{"compound": "Zn2SeTe", "space_group": "P-4m2", "system": "+1% biaxial strain in the (100) plane", "experiment": "unstrained ZnSe0.5Te0.5 (alloy, F-43m): band gap = 2.12 eV", "method": "GGA-PBE", "calculated energy gap [eV]": 0.90}
{"compound": "KI", "space_group": "Fm-3m", "experiment": "shear modulus = 6.21 GPa, Young's modulus = 15 GPa (polycrystal, 298 K), C11 = 27 GPa (single crystal, 298 K), C12 = 4.3 GPa (rocksalt), C44 = 3.64 GPa (ultrasonic pulse technique), Poisson's ratio = 0.3", "method": "SevenNet-0 (machine-learned potential)", "G_VRH [GPa]": 3.05, "isotropic Young's modulus in the Voigt–Reuss–Hill (VRH) scheme [GPa]": 8.38, "elastic tensor component C11 [GPa]": 25.55, "elastic tensor component C12 [GPa]": 4.14, "elastic tensor component C44 [GPa]": 0.83, "Poisson's ratio (Hill)": 0.376}
{"compound": "AlCTi2 MAX phase", "experiment": "density = 4.1 g/cm³ (211 MAX phase), a = 3.056, c = 13.623 Å", "method": "r²SCAN", "ρ [g cm⁻³]": 4.031, "average nearest-neighbor distance ⟨dNN⟩ [Å]": 2.300, "length of lattice vector a [Å]": 3.058, "lattice constant c [Å]": 13.71, "avg. NN distance at the Ti site (3 neighbors) [Å]": 2.106}
{"compound": "InSbSeTe2", "system": "atomically thin sheet", "method": "LAK", "remark": "doubtful", "valence band maximum below the vacuum level [eV]": 5.58}
{"compound": "BaPt4Zr", "space_group": "F-43m", "method": "revTPSS", "remark": "doubtful", "density of states within about 0.2 eV of the Fermi energy [states/eV per atom]": 0.424}
{"compound": "CuInSn", "space_group": "P3m1", "system": "on the lattice of AgInSn", "method": "revPBE", "density of states within about 0.2 eV of the Fermi energy [states/eV per atom]": 0.481, "mean magnitude of the group velocity on the Fermi surface [10⁵ m/s]": 9.226}
{"compound": "ClLi4N", "space_group": "R-3m", "system": "-3% biaxial strain in the (0001) plane", "method": "GGA-PBEsol", "out-of-plane strain ε⊥ for the (0001) orientation [%]": 1.275}
{"compound": "Al5As2InN4", "space_group": "Cm", "system": "-2.4% uniaxial strain along [001]", "method": "RPBE", "density of states within about 0.4 eV of the Fermi energy [states/eV per atom]": 0.041}